DFT results

With r²SCAN+rVV10, we obtain for CrNiRb2S4 (Fddd) a theoretical least direct gap of 0.34 eV.

Calculations on Mo2CeCsO8 (P-3m1) with hybrid DFT (HSE06) yield a theoretical least direct gap of 2.98 eV.

Calculations on Ba2N2S (C2/c) with hybrid DFT (HSE06) yield a theoretical least direct gap of 1.49 eV.

Calculations on LiCo(PO4)F (P-1) with hybrid DFT (HSE06) yield a theoretical least direct gap of 2.90 eV.

With hybrid DFT (HSE06), we obtain for TeSe2 (R-3m) a theoretical least direct gap of 0.43 eV, a theoretical band gap with spin-orbit coupling of 0.26 eV and a theoretical least direct gap with spin-orbit coupling of 0.26 eV.

Calculations on MnTlRbCl4 (P21/m) with hybrid DFT (HSE06) yield a theoretical least direct gap of 5.09 eV and a theoretical band gap with spin-orbit coupling of 4.79 eV.

Calculations on IrBiS (Pca21) with hybrid DFT (HSE06) yield a theoretical least direct gap of 1.69 eV, a theoretical band gap with spin-orbit coupling of 1.20 eV and a theoretical least direct gap with spin-orbit coupling of 1.58 eV.

Calculations on La4Te3S4 (C2/m) with hybrid DFT (HSE06) yield a theoretical least direct gap of 2.48 eV, a theoretical band gap with spin-orbit coupling of 2.35 eV and a theoretical least direct gap with spin-orbit coupling of 2.40 eV.

Calculations on TaTiO4 (Pc) with hybrid DFT (HSE06) yield a theoretical least direct gap of 2.44 eV and a theoretical band gap with spin-orbit coupling of 2.26 eV.

Calculations on Bi5AuSr8 (I-4) with hybrid DFT (HSE06) yield a theoretical least direct gap of 1.20 eV, a theoretical band gap with spin-orbit coupling of 0.54 eV and a theoretical least direct gap with spin-orbit coupling of 0.68 eV.

Calculations on InKCs2Sb2 (Ibam) with r²SCAN+rVV10 yield a theoretical least direct gap of 1.33 eV and a theoretical band gap with spin-orbit coupling of 1.13 eV.

With hybrid DFT (HSE06), we obtain for U2LiRbSe5 (I4/mcm) a theoretical least direct gap of 1.14 eV.

With hybrid DFT (HSE06), we obtain for wurtzite InP (P63mc) a theoretical least direct gap of 1.48 eV and a theoretical band gap with spin-orbit coupling of 1.46 eV. Experiment gives InP (P63mc) a band gap of 1.42 eV (nanostructure, 300 K, photoluminescence).

With hybrid DFT (HSE06), we obtain for PuY2K3Se6 (C2/m) a theoretical least direct gap of 2.77 eV.

With hybrid DFT (HSE06), we obtain for Gd2Ba2Si4O13 (C2/c) a theoretical least direct gap of 6.65 eV.

With hybrid DFT (HSE06), we obtain for Fe2Co2CaBaO7 (P1) a theoretical least direct gap of 2.40 eV.

With r²SCAN+rVV10, we obtain for NH4TlCl3 (P1) a theoretical least direct gap of 2.38 eV and a theoretical band gap with spin-orbit coupling of 2.25 eV.

With r²SCAN+U, we obtain for LiCuScF6 (P42nm) a theoretical least direct gap of 2.93 eV.

Calculations on CoLiCl3 (P21/m) with r²SCAN+U+rVV10 yield a theoretical least direct gap of 3.49 eV.

Calculations on Na2MgAlF7 (Imma) with hybrid DFT (HSE06) yield a theoretical least direct gap of 9.28 eV and a theoretical band gap with spin-orbit coupling of 9.18 eV.

Calculations on C12H16Cl2CuN4O2 (P-1) with r²SCAN+rVV10 yield a theoretical least direct gap of 1.54 eV.

With hybrid DFT (HSE06), we obtain for C14H9IN2 (P-1) a theoretical least direct gap of 2.89 eV, a theoretical band gap with spin-orbit coupling of 2.80 eV and a theoretical least direct gap with spin-orbit coupling of 2.85 eV.

Calculations on AgFr2SbBr6 (Fm-3m) with hybrid DFT (HSE06) yield a theoretical least direct gap of 2.67 eV, a theoretical band gap with spin-orbit coupling of 1.47 eV and a theoretical least direct gap with spin-orbit coupling of 2.61 eV.

Calculations on hexagonal BN with GW (G₀W₀@r²SCAN) yield a theoretical least direct gap of 5.68 eV, a quasiparticle weight at valence top of 0.80 and a quasiparticle weight at conduction bottom of 0.83. When BN (hexagonal (h-BN), P63/mmc) is measured, the smallest direct gap is 6.4 eV (film, 300 K, photocurrent spectroscopy).

Calculations on UBaPO2 (Cmcm) with hybrid DFT (HSE06) yield a theoretical least direct gap of 1.33 eV.

With hybrid DFT (HSE06), we obtain for Bi2PbO4 (C2/m) a theoretical least direct gap of 2.92 eV, a theoretical band gap with spin-orbit coupling of 2.75 eV and a theoretical least direct gap with spin-orbit coupling of 2.80 eV.

Calculations on B5H9 (I4mm) with hybrid DFT (HSE06) yield a theoretical least direct gap of 6.99 eV and a theoretical band gap with spin-orbit coupling of 6.70 eV.

Calculations on C13H17BCl2N2 (Cc) with hybrid DFT (HSE06) yield a theoretical least direct gap of 4.95 eV and a theoretical band gap with spin-orbit coupling of 4.94 eV.

Calculations on KAg3ZrS4 (P-43m) with r²SCAN+rVV10 yield a theoretical least direct gap of 2.24 eV.

Calculations on Cu2HgSiSe4 (Pmn21) with hybrid DFT (HSE06) yield a theoretical least direct gap of 1.05 eV, a theoretical band gap with spin-orbit coupling of 0.99 eV and a theoretical least direct gap with spin-orbit coupling of 0.99 eV.

Calculations on TaLiSiO5 (P21/c) with hybrid DFT (HSE06) yield a theoretical least direct gap of 5.53 eV, a theoretical band gap with spin-orbit coupling of 5.50 eV and a theoretical least direct gap with spin-orbit coupling of 5.50 eV.

With hybrid DFT (HSE06), we obtain for Cu2GeSiTe4 (Fmm2) a theoretical least direct gap of 0.78 eV, a theoretical band gap with spin-orbit coupling of 0.12 eV and a theoretical least direct gap with spin-orbit coupling of 0.64 eV.